Calculated properties

## Ag5Al3Sb4 in Pmm2, #25
DFT (PBEsol) results
crystallographic density Dx: 7.446 g/cc
mean distance to the closest neighbouring atom: 2.845 Å
a-axis length: 3.981 Å
lattice parameter b: 4.002 Å
unit-cell edge length c: 15.50 Å
mean radius of the first coordination shell around the aluminum site: 3.049 Å

## SrCr2As2 in I4/mmm, #139, +3.6% [001] uniaxial strain
BLYP results
computed electronic band gap: 0.00 eV
expt.: unstrained SrCr2As2 (I4/mmm): band gap 0 eV (metallic, no gap)

## potassium aluminum molybdate in P-3m1, #164, under 1.5 GPa
DFT (PBEsol) results
remark: without LO-TO splitting
top zone-centre optical mode: 1008 cm⁻¹
expt.: KAlMo2O8 (P-3m1) at ambient pressure: highest zone-centre phonon 1003 cm⁻¹ (powder, 295 K, Raman spectroscopy)

## quartz (silica) in P3_221, #154
r2SCAN+D3(BJ) results
computed electronic band gap: 6.46 eV
expt.: band gap 9.0 eV (quartz, approximate)

## Cu2In2HfSnO8 in Imm2, #44
WC results
remark: doubtful: it includes the strain energy of another functional's geometry
formation energy per atom: -1.55 eV per atom

## hcp palladium in P6_3/mmc, #194
GFN1-xTB (tight binding) results
elastic constant C44: 20.27 GPa
νH: 0.468
longitudinal wave velocity of the polycrystalline aggregate: 3.832 km/s
speed of sound (shear waves, polycrystal): 0.945 km/s
Debye temperature derived from elastic moduli: 127.8 K
expt.: Pd (Fm-3m): Poisson's ratio 0.393 (polycrystal, 291 K, cast), longitudinal speed of sound 4372 m/s (polycrystal, 293 K); Pd (fcc, Fm-3m): transverse speed of sound 1900 m/s, Debye temperature 275 K (298 K, calorimetric)

## Ba2Mn3As2O2 in I-4m2, #119, -2% [110] uniaxial strain
HSE06 hybrid DFT results
computed electronic band gap: 0.00 eV

## TaNbMoP3 in Amm2, #38
PET-OMat-S (machine-learned potential) results
compression modulus: 195 GPa

## InAl2BP4 in P3m1, #156
DFT-LDA results
average volume per atom: 19.0 Å3/atom

## SnWO5 in Cm, #8, (001)-plane biaxial strain: -0.75%
r2SCAN meta-GGA results
remark: doubtful: the cell may not be fully relaxed
harmonic mean of the directional hole effective masses: 5.800 m_e
E_strain: 1.848 meV atom⁻¹
mean in-plane stress σ∥ (positive = tensile): -1.351 GPa

## K2NbVO6 in P4/mmm, #123
PBE+U results
a-axis length: 3.977 Å
unit-cell edge length c: 7.883 Å

## Na2MgZnAs2 in P-4m2, #115, (001)-plane biaxial strain: +1%
DFT (PBEsol) results
a-axis length: 4.264 Å
unit-cell edge length c: 7.068 Å
crystallographic density Dx: 3.688 g/cc
mean distance to the closest neighbouring atom: 2.753 Å
minimum distance from Zn to its nearest neighbors: 2.632 Å
maximum first-shell Zn–neighbour separation r_max: 2.632 Å

## YCrO3 in Pnma, spins ferromagnetic
AM05 results
maximum local spin moment: 2.665 μ_B
expt.: YCrO3 (orthorhombic perovskite, Pnma): ordered moment 3 μB (for Cr, neutron diffraction)

## chromium ditelluride, 2D sheet, +4% in-plane uniaxial strain perpendicular to the shortest lattice vector
DFT (PBEsol) results
computed electronic band gap: 0.00 eV

## Li2TaNbO6 in R-3, at 4 GPa
HSE06@PBE results
computed Eg^dir: 4.902 eV

## HfGe2SiO8 in Pm
DFT (PBE) results
computed electronic band gap: 1.88 eV

## WRe in Cmmm, #65, under biaxial strain of +2% in the (100) plane, other dimensions fixed
DFT (PBEsol) results
remark: doubtful: differences from other cells or methods may come from unequal k-meshes, smearings or other settings
lowest zone-center optical phonon frequency (negative if imaginary): 88.28 cm⁻¹

## PtSiCSn in P3m1, #156
DFT (PBE) results
D(E) averaged from about 0.2 eV below to about 0.2 eV above EF: 0.418 states/eV per atom

## molybdenum phosphide in I4_1md, #109
DFT (PBE) results
crystallographic density Dx: 7.229 g/cc
mean distance to the closest neighbouring atom: 2.460 Å
a-axis length: 3.222 Å
unit-cell edge length c: 11.23 Å
average distance from the Mo site to its 6 nearest neighbors: 2.465 Å
expt.: MoP (hexagonal, P-6m2): density 7.34 g/cm³ (298 K)

## Na2TaNbO6 in R-3, #148, -3% [0001] uniaxial strain
HSE06@PBE results
computed Eg^dir: 4.095 eV

## NbSi5C6 in P3m1
r2SCAN+rVV10 results
formation energy per atom: -0.20 eV per atom

## In4TeSeS2, sheet
BLYP results
remark: doubtful
EA: 4.91 eV

## Fe7CoNi6 in P4/mmm, #123, +1.2% [001] uniaxial strain
MEAM (force field) results
E_strain: 1.136 meV atom⁻¹
uniaxial stress (+ tensile, − compressive): 2.684 GPa

## In2SiGeO7 in Cm, #8, +1.6% [001] uniaxial strain, lateral dimensions fixed
DFT (PBEsol) results
E_strain: 1.727 meV atom⁻¹
uniaxial stress (+ tensile, − compressive): 3.227 GPa